cubic strontium hafnate (space group No. 221), under 5 GPa pressure; PBE; average volume per atom: 13.9 Å3/atom
Nb$_{2}$TiCrN$_{4}$ (space group No. 10); PET-OMat-S (machine-learned potential); average volume per atom: 10.1 Å3/atom
Cu$_{4}$OS (space group No. 215), uniaxial strain ε = -1% along [111]; PET-OMAD-S+D3(BJ) (machine-learned potential); average volume per atom: 15.1 Å3/atom
copper gallium sulfide (CuGaS$_{2}$) (space group No. 38); WC; average volume per atom: 18.7 Å3/atom [expt.: CuGaS2 (I-42d): volume = 18.72 Å³/atom (diffraction)]
aluminum tantalate (AlTaO$_{4}$) (space group No. 115); optB88-vdW; average volume per atom: 9.9 Å3/atom [expt.: AlTaO4 (C2/m): volume = 11.73 Å³/atom (diffraction)]
La$_{2}$FeCoSi$_{2}$ (space group No. 115), -1.5% equibiaxial strain in (001); PBEsol; average volume per atom: 18.8 Å3/atom
TaSiC2 (space group P63mc); r2SCAN; average volume per atom: 12.3 Å3/atom
Pb2CuTeO6 (space group I4/m), biaxial ε∥ = -1%, (001) plane; r2SCAN; average volume per atom: 12.9 Å3/atom
ordered CdS$_{0.5}$Te$_{0.5}$ (space group No. 156); r2SCAN; average volume per atom: 30.2 Å3/atom
Y$_{3}$Sc$_{4}$GaN$_{8}$ (space group No. 47), uniaxial strain ε = +2% along [100]; r2SCAN; average volume per atom: 12.6 Å3/atom
C49 TiSi2 (space group Cmcm), -1% uniaxial strain along [010]; MACE-MPA-0 (machine-learned potential); average volume per atom: 14.2 Å3/atom [expt.: unstrained TiSi2 (Fddd): volume = 14.14 Å³/atom (diffraction)]
GePbCSn (space group P3m1); MACE-MPA-0 (machine-learned potential); average volume per atom: 22.6 Å3/atom
PtNi$_{3}$GeSi$_{3}$ (space group No. 6); PET-OMat-S (machine-learned potential); average volume per atom: 13.4 Å3/atom
Ga2AlAs3 (space group P3m1); MACE-MPA-0 (machine-learned potential); average volume per atom: 23.5 Å3/atom
germanium (Ge) (space group No. 63); Tersoff (force field); average volume per atom: 25.0 Å3/atom [expt.: Ge (Fd-3m): volume = 22.63 Å³/atom (diffraction)]
In$_{3}$Ga$_{2}$AlN$_{6}$ (space group No. 156); GFN1-xTB (tight binding); average volume per atom: 14.9 Å3/atom
ordered In$_{0.5}$Ga$_{0.25}$Al$_{0.25}$P (space group No. 42); PBE; average volume per atom: 23.5 Å3/atom
LuEu$_{4}$Mo$_{2}$B$_{7}$ (space group No. 65); PBE+U; average volume per atom: 18.0 Å3/atom
Pr$_{2}$PdO$_{4}$ (space group No. 139); PBEsol (remark: doubtful: the cells may be in different spin or electronic states, so their differences needn't come from the stated change); average volume per atom: 13.1 Å3/atom
AgTiS2 (space group R3m); revPBE; average volume per atom: 18.3 Å3/atom
Nb$_{2}$AlCN$_{2}$ (space group No. 107); r2SCAN; average volume per atom: 10.3 Å3/atom
WTi$_{4}$C$_{5}$ (space group No. 166), -1.5% equibiaxial strain in (0001); PET-OMat-S (machine-learned potential); average volume per atom: 10.0 Å3/atom
α-bismuth triborate, uniaxial strain ε = -0.8% along [001]; PBEsol; average volume per atom: 11.5 Å3/atom [expt.: unstrained BiB3O6 (C2): volume = 11.13 Å³/atom (diffraction)]
Ga$_{2}$AlPAs$_{2}$ (space group No. 156), +1.5% equibiaxial strain in (11$\bar{2}$0); r2SCAN; average volume per atom: 22.5 Å3/atom
YGa$_{2}$N$_{3}$ (space group No. 8); PET-MAD-S 1.6 (machine-learned potential); average volume per atom: 13.5 Å3/atom
WTiO4 (space group I-4m2); r2SCAN; average volume per atom: 11.0 Å3/atom
MgV4Ge11 (space group P4mm); PBE; average volume per atom: 17.2 Å3/atom
Li$_{4}$Mg (space group No. 12), -1.5% equibiaxial strain in (001); PBEsol; average volume per atom: 19.7 Å3/atom
AlCu (space group No. 166); PBE; average volume per atom: 13.8 Å3/atom [expt.: AlCu (C2/m): volume = 14.03 Å³/atom (diffraction)]
FePtNi (space group No. 156); PBE; average volume per atom: 13.1 Å3/atom
ordered In$_{0.75}$Ga$_{0.25}$P (space group No. 215), -1% equibiaxial strain in (001); PBEsol; average volume per atom: 23.7 Å3/atom
As2Sb2SeTe5 (space group Cm); PBE+D3(BJ); average volume per atom: 28.4 Å3/atom